Simulation summary

formula & symmetry & system & functional & remark & result & lab value \\
\hline
Bi2 Mg2 Yb1 & P-3m1 & - & r2SCAN & without scattering by electrons & κph,a (300 K, r2SCAN BTE) 3.41 W/mK; component of the lattice thermal conductivity tensor along b at 300 K (DFT-r2SCAN, BTE) 3.41 W/mK; phonon thermal conductivity along the c axis at 300 K from r2SCAN Boltzmann transport calculations 4.57 W/mK; average LTC at 300 K excluding isotope scattering, from r2SCAN Boltzmann transport calculations 3.84 W/mK; lattice contribution to the thermal conductivity at 300 K, maximized over direction (Boltzmann equation, r2SCAN functional) 4.57 W/mK & thermal conductivity 2.62 W/(m K) (polycrystal, 295 K, less the electrons' part, measured total less Wiedemann-Franz electronic part), thermal conductivity 2.8 W/(m K) (polycrystal, 95% dense, 295 K, less the electrons' part, laser flash) \\
Ru1 Ti5(10-1) slab & C2/m & - & r2SCAN & - & E_surf 2.06 J m⁻² & - \\
Ca4 In2 N1 & I41/amd & - & isotropic Eliashberg theory in r2SCAN & - & superconducting critical temperature Tc from the isotropic Eliashberg equations 0.0 K & - \\
Ca1 Ce2 N4 Th1 & Cmmm & - & r2SCAN & - & mean atomic volume 16.8 Å³/atom & - \\
alpha-NaVO3 & C2/c & - & DD-r2SCANH & - & calculated bandgap 6.52 eV & band gap 3.1 eV (powder, 295 K, diffuse reflectance) \\
Ca1 Cd2 Se3 & Imm2 & - & AMSET without the carriers' screening of phonons (r2SCAN's bands fitted to HSE06's, with spin-orbit coupling) & - & hole mobility at 600 K (AMSET) 3 cm²/Vs; p-type PF_max (AMSET, 600 K) 5.3 μW/(cm K²); Seebeck coefficient calculated with AMSET at 600 K and a hole concentration of 10¹⁹ cm⁻³ 497 uV/K; ZT_max (p-type, T = 600 K, κph assumed) 0.27; AMSET hole mobility along the second-best axis at 600 K 2 cm²/Vs; intrinsic hole–polar-phonon scattering rate at 600 K 343.3 per ps & - \\
Ca3 O8 V2 & C2/m & - & HSE06 & - & mean atomic volume 13.1 Å³/atom & - \\
Cr1 O6 Sr1 Te1 & P312 & - & HSE06 & - & calculated minimum direct band gap 2.92 eV & - \\
N6 Sc8 Zr1 & R-3 & - & r2SCAN & - & intraband plasma energy at the r2SCAN level 3.22 eV; r2SCAN resistivity of a square wire of width 8 nm at 300 K 31.7 μΩ-cm; phonon-limited resistivity at 77 K from the Ziman formula (r2SCAN) 1.19 μΩ-cm; τ_Drude (300 K, r2SCAN) 19.5 fs; r2SCAN relative temperature coefficient of the electron-phonon resistivity, d(ln ρ)/dT, at 300 K 0.473 % per K; electrical resistivity anisotropy ratio (max/min) 5.85 & - \\
O20 Sn7 Ti3 & Cmmm & - & Meep, on r2SCAN with the gap of HSE06 & - & flat-lens zone efficiency η under 633 nm illumination 31.5 % & - \\
TaZnAl & Cmcm & - & r2SCAN & - & B0 169 GPa & - \\
chalcopyrite CuGaTe2 & I-42d & temperature: 300 & Boltzmann equation in r2SCAN & - & average κL at 300 K (BTE, r2SCAN) 11.88 W/mK; r2SCAN BTE phonon thermal conductivity κph in the direction of poorest heat conduction at 300 K 11.86 W/mK; lattice thermal conductivity anisotropy ratio κ_max/κ_min at 300 K (BTE, r2SCAN) 1.00; mean relative spectral width of the phonon modes at 300 K from Boltzmann transport theory at the r²SCAN level 0.97 %; relative coherence contribution to the lattice thermal conductivity at 300 K (BTE, r2SCAN) 1.25 % & thermal conductivity 5.5 W/(m K) (polycrystal, 97% dense, 300 K, absolute steady-state method) \\
Fe2Co3Ga & P-3m1 & (10-13) surface & r2SCAN & - & work function 4.62 eV & - \\
Sc2MgO & R-3m & - & r2SCAN+rVV10 & - & magnetic moment 0.00 μ_B/atom & - \\
La2 O1 Pb1 & P4/nmm & - & Boltzmann equation in the hybrid HSE06 & - & wave-like tunneling fraction of κL at 300 K from the Boltzmann transport equation with HSE06 2.00 %; avg. phonon linewidth/frequency (300 K, BTE, HSE06) 1.50 % & - \\
Magnéli phase V5O9 & - & - & PBEsol+U & - & electronic dielectric constant 16.29; lowest optical phonon frequency -29 1/cm; maximum phonon frequency ω_max at Γ (with NAC) 729 1/cm & - \\